Computed values

r²SCAN+rVV10 predicts that a neutral Te vacancy in HgCdTe2 (P-4m2) has a change in net magnetic moment per vacancy of 0.00 μB.
DFT (r2SCAN) gives ThRh2Ge2 (I4/mmm) a crystallographic density Dx of 10.69 g/cm³, an energy relative to competing phases of 23 meV atom⁻¹, a cohesive energy (E_coh) of 5.84 eV per atom and a density of states at the Fermi energy of 0.64 per eV per atom.
r²SCAN+rVV10 predicts that a Na4Ti5O12(01-11) slab (P-3) has a surface energy γ of 1.18 J m⁻².
hybrid DFT (HSE06) gives orthorhombic BaCu2Se2 a calculated smallest valence-to-conduction band separation at the same k-point of 1.69 eV and a calculated electronic band gap Eg with SOC included of 1.64 eV. In the lab, it shows a band gap of 1.63 eV (diffuse reflectance) and a band gap of 1.8 eV (powder, 295 K, diffuse reflectance).
DFT (r2SCAN) gives L12 La3In (Pm-3m) (remark: the magnetic order is undecided) a site magnetic moment (max.) of 0.21 μB, a volume magnetization μ0M of 0.08 T, a spin polarization ratio at the Fermi energy (absolute value) of 16 % and an energy by which FM order is favored over the best competing order of 1 meV per magnetic atom.
DFT (r2SCAN) predicts that monoclinic yttrium oxide hydroxide has a formation energy of -2.87 eV per atom.
HSE06 with spin-orbit coupling where it matters, over all directions gives cubic strontium tin oxide (Pm-3m) a CBM effective mass of 0.24 m₀.
vdW-DF-cx predicts that TiS3 (titanium trisulphide) (P2_1/m) has a vacuum potential step across an isolated monolayer of 0.00 eV.